{"formula": "tetragonal Sr3IrMnO7", "sg": "#107", "xc": "DFT-r2SCAN", "net magnetic moment μ [μ_B/atom]": 0.39}
{"formula": "trigonal GdLaO3", "sg": "#156", "xc": "DFT-PBEsol", "mh* (harmonic average over directions) [mₑ]": 1.259, "largest atomic spin magnetic moment [μB]": 6.779}
{"formula": "C40 TaSi2", "sg": "#181", "xc": "DFT-PBEsol", "V/N [A^3/atom]": 14.4, "experiment": "volume = 14.47 Å³/atom (diffraction)"}
{"formula": "tetragonal SrAl2SnO6", "sg": "#121", "xc": "SCAN", "heat of formation [eV atom⁻¹]": -2.77}